Formula & Symmetry & System & experiment & Functional & Volume per atom [Å³ per atom] \\
\hline
VTaSr₄N₂O₆ & Amm2 & - & - & r2SCAN & 14.2 \\
C₈H₂₆Al₂N₄ & P-1 & - & - & r²SCAN+D3(BJ) & 8.2 \\
Sn₂Au₂CuAg & Immm & - & - & r2SCAN & 19.2 \\
GaIn₃Te₄ & Pmmm & - & - & PBEsol & 28.1 \\
VRh3 & Pm-3m & +0.8% biaxial strain in the (111) plane & unstrained VRh3 (Pm-3m): volume = 13.55 Å³/atom (diffraction) & r2SCAN & 13.7 \\
Ta5WCr4 & P4/mmm & - & - & r2SCAN & 15.1 \\
Au₁₂WMg₃ & P4/mmm & - & - & PBEsol & 16.9 \\
PtHfO₄ & Cmmm & P2/m starting geometry & - & r²SCAN+D3(BJ) & 11.6 \\
Pt₂Mo & P6/mmm & - & Pt2Mo (Immm): volume = 14.77 Å³/atom (diffraction) & r2SCAN & 15.4 \\
Ni₆Hf₇ & R-3m & - & - & r2SCAN & 16.0 \\
Sn₂HgMgSb₄ & I-4 & - & - & PET-OMAD-S (machine-learned potential) & 34.2 \\
MnCoFe & Pnma & uniaxially strained by -1% along [010] & - & HSE12s & 10.1 \\